First-principles data

* LiAlSi2O6 (C2/c): r2SCAN volume per atom 9.7 Å3/atom; vs expt.: volume 9.73 Å³/atom (293 K, diffraction)
* AgIn3As2Te2 (P-4m2): HSE06+D3 volume per atom 29.7 Å3/atom
* La5Sb4I (Immm): r2SCAN+rVV10 volume per atom 34.6 Å3/atom
* BaSr2SiO5 (I4/mcm): r2SCAN volume per atom 14.9 Å3/atom
* Sc2Sn3O9 (P6_3/mcm): r2SCAN volume per atom 14.1 Å3/atom
* ErCu2ScTe4 (P3m1): r2SCAN+rVV10 volume per atom 26.4 Å3/atom
* Ba7Sr8Pb(O2)16 (P1): r2SCAN volume per atom 15.7 Å3/atom
* Rb2CuTaS4 (Fddd): r2SCAN volume per atom 28.6 Å3/atom; vs expt.: volume 28.19 Å³/atom (diffraction)
* Zr3Ni3Sb4 (I-43d): HSEsol volume per atom 18.1 Å3/atom; vs expt.: volume 18.60 Å³/atom (295 K, diffraction)
* Co6Si2B (P-62m): r2SCAN volume per atom 10.0 Å3/atom
* Sr3Cu3Zn (Cmcm): r2SCAN volume per atom 24.9 Å3/atom
* TiTaMo (I4mm): r2SCAN volume per atom 16.7 Å3/atom
* (SF6)7(AsF6) (Im-3m): rev-vdW-DF2 volume per atom 14.7 Å3/atom
* Mg8ScAl15Ge8N32 (I-4): r2SCANh volume per atom 11.1 Å3/atom
* CuTaO3 (C2/m): HSEsol volume per atom 13.7 Å3/atom
* Rh3Ge (I4/mcm): r2SCAN volume per atom 13.9 Å3/atom
* Ta4NiGa (I422): r2SCAN volume per atom 16.1 Å3/atom
* La3Ta2N6 (I4/mmm): r2SCAN volume per atom 15.2 Å3/atom; vs expt.: volume 15.38 Å³/atom (293 K, diffraction)
* V2GeN (P63/mmc): r2SCAN volume per atom 11.9 Å3/atom
* Mn3Co4Ge (P4/mmm): r2SCAN volume per atom 11.5 Å3/atom
* Sc6FeSb2 (P-62m): PBEsol volume per atom 21.1 Å3/atom; vs expt.: volume 21.81 Å³/atom (diffraction)
* Th2GeI2 (R-3m): r2SCAN+D4 volume per atom 35.2 Å3/atom
* Hf3GaN (Cmcm): PBEsol volume per atom 16.0 Å3/atom
* rocksalt YBi (Fm-3m): r2SCAN+rVV10 volume per atom 31.1 Å3/atom
* Sc9Sb5O5 (P4/n): r2SCAN+rVV10 volume per atom 18.7 Å3/atom
* Hf2Pt3 (I4/mmm): r2SCAN+rVV10 volume per atom 17.4 Å3/atom
* Ta4BTe8 (Pbam): r2SCAN+rVV10 volume per atom 26.3 Å3/atom; vs expt.: volume 25.30 Å³/atom (diffraction)
* Zn2GeS4 (I-4): HSE06 volume per atom 21.0 Å3/atom
* MgBeSn2As4 (I-4): r2SCAN volume per atom 24.8 Å3/atom
* DyAgO2 (R-3m): r2SCAN volume per atom 16.5 Å3/atom
* Ni(VO)2(PO4)2·4H2O (I4/m): r2SCAN+U volume per atom 9.6 Å3/atom
* Mg23Zn8ReTe32 (P-42m): r2SCAN+rVV10 volume per atom 32.0 Å3/atom